Simulation summary

Q: What does MACE-MPA-0 (machine-learned potential) give for BaO6Ru2Sr (P4/mmm) (-1% biaxial strain in the (100) plane)?
A: The average volume per atom is 13 Å³/atom.

Q: What does LAK give for ordered Sn0.4Ge0.2Si0.4 (Imm2) (+2.4% uniaxial strain along [100])?
A: The average volume per atom is 28 Å³/atom.

Q: What does PBE+D3(BJ) give for HgO (Imm2) (remark: doubtful)?
A: The average volume per atom is 17 Å³/atom.
As measured, HgO (Imm2) has a volume of 16.13 Å³/atom (diffraction).

Q: What does SevenNet-0 (machine-learned potential) give for ordered CoGe0.25Si0.75 (R3) (+0.75% biaxial strain in the (0001) plane)?
A: The average volume per atom is 11 Å³/atom.

Q: What does PBE+D3 give for Hg5S3SeTe (R3m) (-1.5% biaxial strain in the (0001) plane)?
A: The average volume per atom is 28 Å³/atom.

Task: estimate the MACE-MPA-0+D3(BJ) (machine-learned potential) result for AlB3N4 (P-6m2) (at 4 GPa).
Answer: average volume per atom 10 Å³/atom

Task: estimate the r2SCAN+SOC result for t-O2Zr (-3% biaxial strain in the (001) plane).
Answer: average volume per atom 11 Å³/atom
As measured, unstrained O2Zr (P42/nmc) has a volume of 11.16 Å³/atom (diffraction).

Q: What does MACE-MPA-0+D3(BJ) (machine-learned potential) give for CuPt-ordered In0.5Ga0.5P?
A: The average volume per atom is 23 Å³/atom.